Calculated properties

Calculations on AlB2P3 (space group No. 156) with HSEsol yield a calculated band-gap energy of 0.85 eV.
Calculations on the Pb2SnS2Te (11-20) surface (space group No. 156) (4.3 Å thick film) with PBEsol (remark: doubtful: it includes the strain energy of another functional's geometry) yield a surface formation energy of 0.27 J/m².
As measured, TaMoN (P4/nmm) has a volume of 12.34 Å³/atom (diffraction). Calculations on TaMoN (space group No. 129) with MACE-MPA-0 (machine-learned potential) yield a volume per atom of 12.2 A^3/atom.
Calculations on ZnCdSe2 (space group R3m) with PET-OMat-S (machine-learned potential) yield an E_form of -0.64 eV per atom.
As measured, SiO2 (phase not stated) has an electron affinity of 0.9 eV. With TPSS, we obtain for the alpha-quartz SiO2 (0001) surface (space group No. 154) (5.5 Å thick film) a conduction band minimum below the vacuum level of 4.55 eV.
Calculations on MgZn3O4 (space group Pm) with r2SCAN yield a lattice parameter a of 5.191 Å, a lattice parameter b of 3.252 Å, a c-axis lattice parameter of 5.617 Å, a density of 4.981 g cm⁻³, a mean NN distance of 1.968 Å and an interaxial angle β in the conventional cell of 90.01 °.
Measurements on SnS2 (P-3m1) find an electron affinity of 4.16 eV (single crystal, 300 K, slight surface contamination, possible band bending, XPS and IPES). With PBE+D3(BJ), we obtain for a 2D form of 4H-SnS2 (2-layer slab) a conduction band minimum below the vacuum level of 5.26 eV.
With r2SCAN, we obtain for ordered Sc0.25In0.25Ga0.5BN2 (space group No. 5) (remark: doubtful: it includes the strain energy of another functional's geometry) an InGaB2N4–ScGaB2N4 mixing energy (I-4 endmembers as reference) of 4.088 meV/atom.
Calculations on CdSnMoO6 (space group No. 149) with PET-OMat-S (machine-learned potential) yield a volume per atom of 13.3 A^3/atom.
With PBE+D3(BJ), we obtain for HfPt2SeS4Te (space group No. 8) (remark: doubtful) a density of states N(E) averaged over approximately EF ± 0.4 eV of 0.197 states/eV per atom.
Calculations on the beta-Si3N4 (0001) surface (7.3 Å thick film) with r2SCAN yield a valence band maximum below the vacuum level of 6.00 eV.
Calculations on the AlBN2 (11-20) surface (space group No. 160) (7.1 Å thick film) with PBEsol yield a surface formation energy of 1.41 J/m².